r2SCAN+rVV10 predicts that LiCa₃OsO₆ (No. 167) has a lattice constant a of 9.216 Å and a lattice constant c of 10.711 Å. In the lab, it shows a = 9.274, c = 10.78 Å (290 K, diffraction).
DFT-HSE06 gives Na₃VB₆O₁₃ (No. 19) (remark: it relaxed far from the starting structure) a lattice constant a of 7.704 Å, a lattice constant b of 10.235 Å and a lattice constant c of 12.707 Å. As measured, it has a = 7.736, b = 10.188, c = 12.57 Å (273 K, diffraction, on the paper's own axes).